Calculated properties

rhombohedral AlGaO3 (space group R3c), -3% strain along the [0001] axis, no transverse cell relaxation by DFT (PBE) (remark: without LO-TO splitting) => highest phonon wavenumber at q = 0 (without LO–TO splitting) 716 cm^-1
tetragonal GeSc2Se2Te2 (space group I-4m2) by PET-OMAD-S (machine-learned potential) (remark: without LO-TO splitting) => highest phonon wavenumber at q = 0 (without LO–TO splitting) 250 cm^-1
monoclinic TaPO (space group P21/c) by MACE-MPA-0 (machine-learned potential) (remark: doubtful: it relaxed to a cell whose proportions differ from the given one's by over 8%; without LO-TO splitting) => highest phonon wavenumber at q = 0 (without LO–TO splitting) 420 cm^-1
orthorhombic LiInS2 (lithium thioindate) (space group Pmmm) by DFT (PBEsol) (remark: without LO-TO splitting) => highest phonon wavenumber at q = 0 (without LO–TO splitting) 324 cm^-1; vs experiment: LiInS2 (Pna21): highest zone-centre phonon = 400 cm⁻¹ (at room temperature, by infrared reflectivity, on a single crystal)
beta-Mg3As2 (space group P-3m1) by DFT (LDA) (remark: without LO-TO splitting) => highest phonon wavenumber at q = 0 (without LO–TO splitting) 297 cm^-1
β-PtO2 (space group Pnnm), -2.4% biaxial strain in the (001) plane by PET-OMat-S (machine-learned potential) (remark: without LO-TO splitting) => highest phonon wavenumber at q = 0 (without LO–TO splitting) 703 cm^-1; vs experiment: unstrained PtO2 (α, P-3m1): highest zone-centre phonon = 560 cm⁻¹ (Eg, highest of Raman-active modes only, Raman scattering)
cubic Ru2RbO6 (space group Fd-3m) by PET-OMat-S (machine-learned potential) (remark: without LO-TO splitting) => highest phonon wavenumber at q = 0 (without LO–TO splitting) 622 cm^-1
cubic OsSr2GeO6 (space group Fm-3m) by MACE-MPA-0 (machine-learned potential) (remark: without LO-TO splitting) => highest phonon wavenumber at q = 0 (without LO–TO splitting) 741 cm^-1
SnGeC14 (space group P-4m2), -0.5% biaxial strain in the (001) plane by DFT (PBE) (remark: without LO-TO splitting) => highest phonon wavenumber at q = 0 (without LO–TO splitting) 1194 cm^-1
cubic SrHF (strontium hydride fluoride) (space group F-43m), (001) biaxial strain, ε = -0.75% by DFT (PBEsol) (remark: without LO-TO splitting) => highest phonon wavenumber at q = 0 (without LO–TO splitting) 844 cm^-1
tetragonal CuPbPF (space group P4/mmm) by PET-MAD-S 1.6 (machine-learned potential) (remark: without LO-TO splitting) => highest phonon wavenumber at q = 0 (without LO–TO splitting) 363 cm^-1
silicon-II by vdW-DF-cx (remark: without LO-TO splitting) => highest phonon wavenumber at q = 0 (without LO–TO splitting) 339 cm^-1; vs experiment: Si (Fd-3m): highest zone-centre phonon = 523 cm⁻¹ (298 K, Raman scattering)
PbBi2TiO6 (space group R3) by DFT (r2SCAN) (remark: without LO-TO splitting) => highest phonon wavenumber at q = 0 (without LO–TO splitting) 616 cm^-1
orthorhombic AgW6 (space group Fmmm) by EAM (force field) (remark: without LO-TO splitting) => highest phonon wavenumber at q = 0 (without LO–TO splitting) 232 cm^-1
monoclinic HfZrMg4O8 (space group C2/m) by SevenNet-l3i5 (machine-learned potential) (remark: without LO-TO splitting) => highest phonon wavenumber at q = 0 (without LO–TO splitting) 642 cm^-1
rhombohedral MgGeN2 (magnesium germanium nitride) (space group R3m), (0001) biaxial strain, ε = -0.75% by PET-OMat-S (machine-learned potential) (remark: without LO-TO splitting) => highest phonon wavenumber at q = 0 (without LO–TO splitting) 791 cm^-1
trigonal Ti3SrBa2O9 (space group P-3m1) by MACE-MPA-0+D3(BJ) (machine-learned potential) (remark: without LO-TO splitting) => highest phonon wavenumber at q = 0 (without LO–TO splitting) 766 cm^-1
monoclinic ZrW3Si5 (space group Cm) by SevenNet-l3i5 (machine-learned potential) (remark: without LO-TO splitting) => highest phonon wavenumber at q = 0 (without LO–TO splitting) 455 cm^-1
Na2O (space group Pn-3m), on the lattice of Ag2O by RPBE (remark: without LO-TO splitting) => highest phonon wavenumber at q = 0 (without LO–TO splitting) 521 cm^-1
ZrYCl2, isolated sheet, biaxial in-plane strain ε = +1.2% by PET-MAD-S 1.6 (machine-learned potential) (remark: without LO-TO splitting) => highest phonon wavenumber at q = 0 (without LO–TO splitting) 295 cm^-1
orthorhombic CaSrPI (space group Pmm2), under an applied pressure of 4.5 GPa by DFT (PBEsol) (remark: without LO-TO splitting) => highest phonon wavenumber at q = 0 (without LO–TO splitting) 352 cm^-1
TaS2 (tantalum disulfide), isolated sheet, biaxial in-plane strain ε = -1.6% by DFT (PBEsol) (remark: without LO-TO splitting) => highest phonon wavenumber at q = 0 (without LO–TO splitting) 398 cm^-1
orthorhombic Al2YLaO6 (space group Imm2) by MACE-MPA-0 (machine-learned potential) (remark: without LO-TO splitting) => highest phonon wavenumber at q = 0 (without LO–TO splitting) 725 cm^-1
PbBi6Se10 (space group R-3m) by GFN1-xTB (tight binding) (remark: without LO-TO splitting) => highest phonon wavenumber at q = 0 (without LO–TO splitting) 236 cm^-1
GeSb2S2Te2 (space group R3m), +2% biaxial strain in the (0001) plane by rVV10 (remark: without LO-TO splitting) => highest phonon wavenumber at q = 0 (without LO–TO splitting) 213 cm^-1
trigonal ZnMgSe2 (space group P3m1), uniaxial strain ∥ [1-100]: +1% by PBEsol+U (remark: without LO-TO splitting) => highest phonon wavenumber at q = 0 (without LO–TO splitting) 291 cm^-1
trigonal Ni2FeO3 (space group P-3m1) by SevenNet-l3i5 (machine-learned potential) (remark: not the ground state; without LO-TO splitting) => highest phonon wavenumber at q = 0 (without LO–TO splitting) 538 cm^-1
rhombohedral InScO3 (space group R32) by SevenNet-l3i5 (machine-learned potential) (remark: without LO-TO splitting) => highest phonon wavenumber at q = 0 (without LO–TO splitting) 588 cm^-1
monoclinic In3Se2S (space group Cm) by SevenNet-0+D3(BJ) (machine-learned potential) (remark: without LO-TO splitting) => highest phonon wavenumber at q = 0 (without LO–TO splitting) 268 cm^-1
trigonal Hg6S4SeTe (space group P3m1) by DFT (PBEsol) (remark: without LO-TO splitting) => highest phonon wavenumber at q = 0 (without LO–TO splitting) 271 cm^-1
BeAu4Se6 (space group R-3m) by MACE-MPA-0 (machine-learned potential) (remark: without LO-TO splitting) => highest phonon wavenumber at q = 0 (without LO–TO splitting) 236 cm^-1
cubic ZrSiO4 (zirconium silicate) (space group F-43m), (110) biaxial strain, ε = -0.5% by rigid-ion Morse (force field) (remark: without LO-TO splitting) => highest phonon wavenumber at q = 0 (without LO–TO splitting) 1080 cm^-1; vs experiment: unstrained ZrSiO4 (zircon, tetragonal, I41/amd): highest zone-centre phonon = 1008 cm⁻¹ (Raman spectroscopy)